DFT results

Formula  Space group  Case  Functional  Remark  Result  measured
ordered PtIn1.5Al0.5  Cmmm, #65  -  PBEsol  -  calculated electronic band gap 0.00 eV  -
Zr2LaKSe6  P4/mmm, #123  under an applied pressure of 6 GPa  r²SCAN  doubtful: the gap is so narrow that the bands may be crossed or inverted  calculated minimum vertical band gap 0.520 eV  -
GaBNSb  R3m, #160  -  LDA  doubtful  near-Fermi-level density of states (DOS, window half-width ≈ 0.2 eV) 0.117 states/eV per atom  -
MnRbCsCl4  I4mm, #107  ferromagnetic  PBE  -  lattice parameter a 5.158 angstrom; lattice constant c 16.73 angstrom; density 3.099 g cm⁻³; mean nearest-neighbour distance 2.799 angstrom  -
Cs4PCl  P-6m2, #187  -  optB86b-vdW  doubtful: it includes the strain energy of another functional's geometry  enthalpy of formation -0.87 eV atom⁻¹  -
TiPtS4  P2/m  -  GW (G0W0 from PBE)  -  calculated minimum vertical band gap 1.041 eV  -
ordered MoSe1.25Te0.75  P3m1, #156  -  optB86b-vdW  -  calculated minimum vertical band gap 0.931 eV  -
Ge  -  under an applied pressure of 8 GPa  PBEsol  -  mean atomic volume 20.9 Å3/atom  Ge (Fd-3m) at ambient pressure: volume 22.64 Å³/atom (298 K, diffraction)